Calculated properties

HfTi₂N₃Br₃ [Pmmn, #59]; HSE06 hybrid DFT; calculated least direct gap 1.48 eV
Cu₂MnGeSe₄ [Pmn2₁, #31]; r2SCAN meta-GGA; calculated least direct gap 0.45 eV; vs expt.: band gap = 1.48 eV
Ba₄OCl₆ [P6₃mc, #186]; r2SCAN+rVV10; calculated least direct gap 5.17 eV
K2NaZn3P3 [P-6m2]; HSE06 hybrid DFT; calculated least direct gap 1.56 eV; density 3.07 g/cm³; energy above competing phases 13 meV/atom
arsenopyrite-type RhSb₂; r2SCAN meta-GGA; calculated least direct gap 0.18 eV
Li₄TeO₅ [I4/m, #87]; HSE06 hybrid DFT; calculated least direct gap 4.89 eV
ordered ThSe₀.₅S₁.₅ [P2₁/m, #11]; HSE06 hybrid DFT; calculated least direct gap 1.27 eV
KCuSe [P6₃/mmc, #194]; HSE06 hybrid DFT; calculated least direct gap 1.30 eV; density 4.08 g/cm³; energy above competing phases -24 meV/atom
Al₃BO₆ [P1̄, #2]; HSE06 hybrid DFT; calculated least direct gap 7.90 eV
TlAuF₂ [I4/mcm, #140]; HSE06 hybrid DFT; calculated least direct gap 2.08 eV; density 8.61 g/cm³; energy above competing phases 257 meV/atom
RbRh(SO₄)₂ [C2/m, #12]; HSE06 hybrid DFT; calculated least direct gap 3.47 eV
LiMnGaF₇ [Cc, #9]; r2SCAN+U; calculated least direct gap 1.98 eV